DFT results

Within DFT (PBEsol), ScInGa2O6 [P3m1] (+1% biaxial strain in the (0001) plane, other dimensions held) is found to have a calculated E_gap of 1.8 eV.
Within r2SCAN meta-GGA, tetragonal Hf3 Nb1 O8 [#123] is found to have an atomic volume of 11 Å^3/atom.
tetragonal Na1 O2 S1 Ta1 [#123] was studied in DFT (PBEsol), where its unit cell dimension a equals 3.916 angstrom, its cell length c equals 4.948 angstrom, its density ρ equals 5.863 g/cc and its avg. NN distance rNN equals 2.224 angstrom.
Within DFT (PBE), tetragonal Mg2 Sr1 [#139] is found to have a density of electronic states g(E) within roughly 0.4 eV on either side of the Fermi level of 0.685 states/eV per atom and a relative total energy (P63/mmc phase taken as zero) of 85.13 meV/atom.
hexagonal C1 Zr3 [#182] was studied in DFT (PBE), where its density of electronic states g(E) within roughly 0.2 eV on either side of the Fermi level equals 0.970 states/eV per atom.
orthorhombic Nb1 W4 [#69] was studied in DFT (PBEsol), where its density of electronic states g(E) within roughly 0.2 eV on either side of the Fermi level equals 0.412 states/eV per atom.
Within SevenNet-l3i5 (machine-learned potential), tetragonal Co2 Fe3 Ni1 [#123] is found to have a formation energy of -0.1 eV per atom.
B1 potassium iodide was studied in GW (G0W0@PBE), where its calculated Eg (direct) equals 6.164 eV. When KI (Fm-3m) is measured, the band gap is 6.3 eV (rocksalt, 80 K, direct, Γ15(3/2)-Γ1 interband threshold, optical absorption).
Within LAK, monoclinic Ga1 Mg10 Tl1 [#5] (-3% (001) biaxial strain) is found to have an atomic volume of 21 Å^3/atom.
Within DFT (PBEsol), W2GeSiO8 [C2/m] is found to have an atomic volume of 10 Å^3/atom.
Within PBE+U, Cu3NiO4 [Pmn21] is found to have a largest on-site spin moment of 1.880 Bohr magnetons.
rhombohedral AgCrSe2 (silver chromium diselenide) [#160] (ferromagnetic (10-11) sheets with alternating magnetization) was studied in WC, where its largest on-site spin moment equals 2.629 Bohr magnetons. Experiment gives AgCrSe2 (R3m) an ordered moment of 2.53 μB (for Cr, at 1.5 K, by neutron diffraction, on a powder).
cubic Ba2BiSbO6 (+1.2% (001) biaxial strain) was studied in PET-OMat-S+D3(BJ) (machine-learned potential), where its strain energy per atom equals 3.797 meV/atom and its mean in-plane stress σ∥ (positive = tensile) equals 3.088 GPa.
Within DFT-LDA, GaAl3N4 [P-43m] is found to have a lowest zone-centre optic mode frequency (negative when imaginary) of 248.2 cm^-1, a relative permittivity εr (electronic contribution, averaged over directions) of 4.792, an orientationally averaged refractive index in the long-wavelength limit of 2.189 and a birefringence Δn (ne − no) of 0.000.
A 2D sheet of S4 Sn1 Zr1 was studied in DFT (PBEsol), where its avg. NN distance rNN equals 2.547 angstrom, its distance between the outermost atomic planes equals 2.926 angstrom, its unit cell dimension a equals 3.631 angstrom, its b-axis length equals 6.381 angstrom and its average nearest-neighbor distance at the 3-coordinate S site equals 2.569 angstrom.
trigonal Al2 Mg1 O6 Si1 [#164] (+1.5% (0001) biaxial strain) was studied in PBE+D3(BJ), where its atomic volume equals 10 Å^3/atom.